Task: estimate the a Pourbaix diagram (r2SCAN, with tabulated energies of ions and oxides) result for Lu2TiO5 [Cmcm] (pH: 7).
Answer: driving force to decompose in water at pH 7 and 1.23 V 0.14 eV per atom, share of its atoms other than O and H that dissolve or leave as gas at pH 7 and 1.23 V 67 % and volume of the solids with oxygen that it turns into at pH 7 and 1.23 V, over its own 0.3

Q: What does a Pourbaix diagram (r2SCAN, with tabulated energies of ions and oxides) give for CdGe2O5 [P-1] (pH: 7)?
A: The driving force to decompose in water at pH 7 and 1.23 V is 0.04 eV per atom, the share of its atoms other than O and H that dissolve or leave as gas at pH 7 and 1.23 V is 100 % and the volume of the solids with oxygen that it turns into at pH 7 and 1.23 V, over its own is 0.0.

Q: What does a Pourbaix diagram (r2SCAN, with tabulated energies of ions and oxides) give for α-MgSO4 (pH: 7)?
A: The driving force to decompose in water at pH 7 and 1.23 V is 0.17 eV per atom, the share of its atoms other than O and H that dissolve or leave as gas at pH 7 and 1.23 V is 100 % and the volume of the solids with oxygen that it turns into at pH 7 and 1.23 V, over its own is 0.0.

Q: What does a Pourbaix diagram (r2SCAN, with tabulated energies of ions and oxides) give for TaW [Fd-3m] (pH: 7)?
A: The driving force to decompose in water at pH 7 and 1.23 V is 8.99 eV per atom, the share of its atoms other than O and H that dissolve or leave as gas at pH 7 and 1.23 V is 46 % and the volume of the solids with oxygen that it turns into at pH 7 and 1.23 V, over its own is 1.6.

Task: estimate the a Pourbaix diagram (r2SCAN, with tabulated energies of ions and oxides) result for Lu3AlO6 [R-3] (pH: 7).
Answer: driving force to decompose in water at pH 7 and 1.23 V 0.15 eV per atom, share of its atoms other than O and H that dissolve or leave as gas at pH 7 and 1.23 V 75 % and volume of the solids with oxygen that it turns into at pH 7 and 1.23 V, over its own 0.4

Task: estimate the a Pourbaix diagram (r2SCAN, with tabulated energies of ions and oxides) result for CaMn4O8 [P21/c] (pH: 7).
Answer: driving force to decompose in water at pH 7 and 1.23 V 0.07 eV per atom, share of its atoms other than O and H that dissolve or leave as gas at pH 7 and 1.23 V 20 % and volume of the solids with oxygen that it turns into at pH 7 and 1.23 V, over its own 0.8

Q: What does a Pourbaix diagram (r2SCAN, with tabulated energies of ions and oxides) give for ordered Hf0.2Zr0.8C [I4/mmm] (pH: 7)?
A: The driving force to decompose in water at pH 7 and 1.23 V is 6.64 eV per atom, the share of its atoms other than O and H that dissolve or leave as gas at pH 7 and 1.23 V is 50 % and the volume of the solids with oxygen that it turns into at pH 7 and 1.23 V, over its own is 1.4.

Q: What does a Pourbaix diagram (r2SCAN, with tabulated energies of ions and oxides) give for Ti4MoC4 [I4/m] (pH: 7)?
A: The driving force to decompose in water at pH 7 and 1.23 V is 6.07 eV per atom, the share of its atoms other than O and H that dissolve or leave as gas at pH 7 and 1.23 V is 56 % and the volume of the solids with oxygen that it turns into at pH 7 and 1.23 V, over its own is 1.2.